As2Se3 (diarsenic triselenide) (space group No. 12) | hybrid DFT (HSE06) | computed band gap 0.96 eV [experiment: As2Se3 (amorphous): optical gap 1.8 eV (bulk glass)]
Hf4SSe6Te (space group No. 156), +3% uniaxial strain along [1-100] | PBE+D3(BJ) | lattice constant a 3.789 Å | lattice constant c 24.37 Å | density 7.516 g/cm³ | mean distance to the nearest neighbour 2.662 Å | shortest distance from Se to its first shell of neighbours 2.643 Å | longest distance from Se to its first shell of neighbours 2.715 Å
IrWO5 (space group No. 38), +1% uniaxial strain along [010] | DFT (r2SCAN) | lattice constant a 3.758 Å | lattice constant b 3.959 Å | lattice constant c 12.31 Å | density 8.269 g/cm³ | mean distance to the nearest neighbour 1.890 Å | shortest distance from O to its first shell of neighbours 1.780 Å
GeS (germanium(II) sulfide) (space group No. 160), -4.5% biaxial strain in the (0001) plane | optB86b-vdW | volume 20.1 Å³ per atom [experiment: unstrained GeS (Pnma): volume 20.54 Å³/atom (diffraction)]
ScVH2 (space group Pmmm) | PET-OMat-S (machine-learned potential) (remark: without LO-TO splitting) | highest zone-center phonon frequency 1435 cm⁻¹
MnNi2V2O8 (space group Cmce) | PBE+U | formation energy -2.02 eV per atom
La2PbHfO6 (space group No. 148) | SevenNet-l3i5 (machine-learned potential) | bulk modulus 94 GPa
BaTi2HfO6 (space group No. 123), at 8 GPa | DFT (r2SCAN) | lattice constant a 3.874 Å | lattice constant c 7.596 Å | density 7.392 g/cm³ | mean distance to the nearest neighbour 2.050 Å | shortest distance from O to its first shell of neighbours 1.824 Å | longest distance from O to its first shell of neighbours 1.974 Å
GeSe (germanium(II) selenide) (space group No. 194) | rev-vdW-DF2 | formation energy -0.17 eV per atom [experiment: GeSe (Pnma): formation enthalpy -50.3 kJ/mol (298.15 K, fluorine combustion calorimetry)]
MoCrO6 (space group No. 6) | hybrid DFT (HSE06) | computed smallest direct gap 3.734 eV
Pt5PdGe2Si (space group No. 38), -1.5% uniaxial strain along [010] | DFT (r2SCAN) | lattice constant a 3.646 Å | lattice constant b 11.26 Å | lattice constant c 6.606 Å | density 15.38 g/cm³ | mean distance to the nearest neighbour 2.476 Å | shortest distance from Pt to its first shell of neighbours 2.440 Å
NaAgClBr (space group No. 160), -1.5% biaxial strain in the (0001) plane | DFT-PBEsol | strain normal to the (0001) plane 1.963 %
CdZnSeTe (space group R3m), +1.5% uniaxial strain along [1-100], other dimensions held | Stillinger-Weber (force field) | energy relative to the unstrained cell 1.714 meV/atom | uniaxial stress, positive in tension 1.290 GPa
GeSi2 (space group No. 119), +1% biaxial strain in the (001) plane | Tersoff (force field) | energy relative to the unstrained cell 1.909 meV/atom | mean in-plane stress, positive in tension 1.455 GPa
Co2NiAl (space group No. 47) | DFT-PBEsol (remark: doubtful) | lattice constant b 3.354 Å
PtSi (platinum monosilicide) (space group No. 186) | MS2 | computed band gap 0.00 eV [experiment: PtSi (phase not stated): band gap 0 eV (metallic, no gap)]
Sr2MgReO6 (space group No. 225), +2.25% shear strain between [001] and [110] | DFT-PBE | net magnetic moment 0.10 μB per atom
akimotoite (magnesium metasilicate), +1.5% biaxial strain in the (0001) plane | DFT-PBE | volume 9.3 Å³ per atom [experiment: unstrained MgSiO3 (R-3): volume 8.75 Å³/atom (diffraction)]
rhombohedral barium metatitanate, -1.5% biaxial strain in the (0001) plane | rigid-ion Morse (force field) (remark: doubtful) | energy relative to the unstrained cell 7.130 meV/atom | mean in-plane stress, positive in tension -6.090 GPa
Au3VSe3S (space group R3m) | DFT-PBE | volume 27.3 Å³ per atom
MgZn2Se3 (space group No. 44) | PBE+D3 | volume 23.8 Å³ per atom
Ag3Cu2In (space group No. 187) | PW91 | volume 16.8 Å³ per atom
AsAl2B3N6 (space group No. 38) | PBE+D3(BJ) | volume 11.0 Å³ per atom
Sn (elemental tin) (space group No. 194) | PET-OMat-S (machine-learned potential) | energy relative to the diamond structure 0.240 meV/atom
AgBiCl4, nanosheet, +4% uniaxial strain along a shortest lattice vector, other dimensions held | HSE06@PBE | ionization potential 7.46 eV
cubic cesium cadmium trichloride (space group No. 221), -3% biaxial strain in the (001) plane | DFT-PBE | density 4.015 g/cm³ | mean distance to the nearest neighbour 2.825 Å | shortest distance from Cl to its first shell of neighbours 2.583 Å | longest distance from Cl to its first shell of neighbours 2.726 Å | strain normal to the (001) plane 2.402 % [experiment: unstrained CsCdCl3 (P63/mmc): density 3.96 g/cm³ (single crystal, measured density)]
AuGa2 (space group No. 123) | DFT-PBE | density of states within about 0.2 eV of the Fermi level 0.343 states/eV per atom
RuPt (space group No. 123), +0.8% biaxial strain in the (001) plane | WC | volume 14.4 Å³ per atom
Na2LaBiSb (space group No. 129) | DFT (r2SCAN) (remark: doubtful) | density of states within about 0.2 eV of the Fermi level 0.140 states/eV per atom
Zr3Nb2O10 (space group No. 12), -0.8% uniaxial strain along [100] | DFT-PBEsol (remark: doubtful: the average over energy may be far from the value at the Fermi level itself, and can even change the other way) | density of states within about 0.4 eV of the Fermi level 0.484 states/eV per atom
WMo3 (space group No. 10), -0.75% biaxial strain in the (001) plane | DFT-PBEsol | lattice constant a 2.700 Å | lattice constant b 4.400 Å | lattice constant c 5.233 Å | density 12.79 g/cm³ | mean distance to the nearest neighbour 2.700 Å | shortest distance from Mo to its first shell of neighbours 2.700 Å
ZnAl2 (space group No. 139), at 4 GPa | DFT-PBE | density of states within about 0.2 eV of the Fermi level 0.354 states/eV per atom | mean Fermi velocity 13.02 10⁵ m/s